First-principles data

compound & space group & case & observed & theory & remark & result \\
\hline
KFeTe2 & C2/c & - & - & r²SCAN & - & net moment 0.00 μB per atom \\
ThN$_2$Br$_2$ & Immm, no. 71 & - & - & rev-vdW-DF2 & - & energy of formation -1.05 eV per atom \\
AgF$_2$ & Cmce, no. 64 & - & AgF2 (alpha-AgF2, Pbca): band gap = 2.2 eV (ceramic, spectroscopic ellipsometry) & HSE & - & calculated band gap 2.65 eV \\
AlB$_3$O$_6$ & P$\bar{3}$1m, no. 162 & - & - & r2SCAN+rVV10 & - & calculated band gap 6.91 eV \\
NaLaCo$_4$P$_4$ & P4/mmm, no. 123 & - & - & r²SCAN & - & volume 14.7 Å³ per atom \\
RbYW2O8 & C2/c & - & - & HSE & - & calculated band gap 5.20 eV \\
Rb2AgIrBr6 & R-3m & - & - & HSE & - & calculated band gap 2.34 eV \\
RbGeBr$_3$ & Pna2$_1$, no. 33 & - & volume = 34.80 Å³/atom (diffraction) & r2SCAN+rVV10 & - & volume 33.9 Å³ per atom \\
NiAl2GeO6 & R3 & - & - & r²SCAN & - & density 5.19 g/cm³; energy above competing phases 32 meV/atom; cohesive energy 5.70 eV/atom \\
SrMgF$_4$ & Cmc2$_1$, no. 36 & - & - & r2SCAN+rVV10 & - & bulk modulus 76 GPa \\
MoSeS & P3m1, no. 156 & - & - & optB86b-vdW & - & calculated excess of a free layer's least direct gap over its band gap 0.00 eV; depth of a free layer's highest filled level below the vacuum's 5.81 eV; step in the vacuum level across a free layer 0.74 eV; calculated excess of a free layer's band gap over the crystal's 1.54 eV; net moment of a free layer 0 μB per nm² \\
BaSb & Pnma, no. 62 & - & - & GGA-PBE & - & net moment 0.00 μB per atom \\
Fe(OH)3 & R-3 & - & - & HSE & - & largest atomic moment 4.08 μB; magnetisation 0.00 T \\
ScRu2Cu3Zn4 & P4/mmm & - & - & r²SCAN & - & net moment 0.04 μB per atom \\
Cs$_2$NaMnF$_6$ & I4/mmm, no. 139 & - & - & r2SCAN+U & - & energy of formation -3.01 eV per atom \\
CrThTe$_3$ & Pnma, no. 62 & - & - & r2SCAN fit to orders & - & magnon bandwidth by the fit to orders 55 meV; Curie-Weiss temperature by the fit to orders 214 K; spin-wave stiffness by the fit to orders 125 meV Å² \\
CaCuAl$_2$ & Cmcm, no. 63 & element: H & - & r²SCAN & - & mean binding energy of the H that fills it 0.19 eV \\
Cu$_3$Cr$_3$S$_4$I$_4$ & R3m, no. 160 & - & - & r²SCAN & the magnetic order is undecided & largest atomic moment 2.87 μB; magnetisation 0.33 T; lead of parallel spins over the best other order 1 meV per magnetic atom \\
Ni$_2$(AsO$_4$)Cl & I4$_1$/amd, no. 141 & - & - & r2SCAN+U & - & calculated band gap 3.17 eV \\
Tl$_2$PbO$_2$ & P$\bar{3}$m1, no. 164 & - & - & r2SCAN+rVV10 & - & shear modulus 18 GPa; Young's modulus 46 GPa \\
Ru$_6$IrB$_3$ & P6$_3$mc, no. 186 & - & - & r²SCAN & - & net moment 0.00 μB per atom \\
SmGaSb$_2$ & C222$_1$, no. 20 & - & - & the free ion's multiplets & - & free f ion's effective moment at 300 K 1.6 μB \\
Th$_3$B$_2$C$_3$ & P2/m, no. 10 & - & - & GGA-PBEsol & - & energy of formation -0.42 eV per atom \\
DyHO & I4/mmm, no. 139 & - & - & r²SCAN & - & density 7.26 g/cm³ \\
K2Tl2Al3F13 & P-1 & - & - & r2SCAN+rVV10 & - & energy of formation -3.37 eV per atom \\
Ti$_4$MoGeB$_2$ & I4/mcm, no. 140 & - & - & r²SCAN & - & bulk modulus 171 GPa \\
CuI & C2/m, no. 12 & - & CuI (marshite, F-43m): density = 5.71 g/cm³ (X-ray density from cell) & vdW-DF-cx & - & density 5.87 g/cm³; energy above competing phases 86 meV/atom \\
KPt2P & P63/mmc & - & - & r²SCAN & - & net moment 0.00 μB per atom \\
LaFeTh$_2$O$_6$ & R$\bar{3}$m, no. 166 & - & - & r2SCAN+U & - & largest atomic moment 2.92 μB; magnetisation 0.00 T; lead of parallel spins over the best other order -216 meV per magnetic atom \\
Mn$_3$AsSe$_2$ & R3m, no. 160 & - & - & r²SCAN & - & net moment 0.67 μB per atom \\
RbTeF$_5$ & Ima2, no. 46 & - & - & HSE & - & calculated least direct gap 6.84 eV \\
Tl$_2$NiMnCl$_6$ & P4/mmm, no. 123 & - & - & PBE+U & - & density 4.86 g/cm³ \\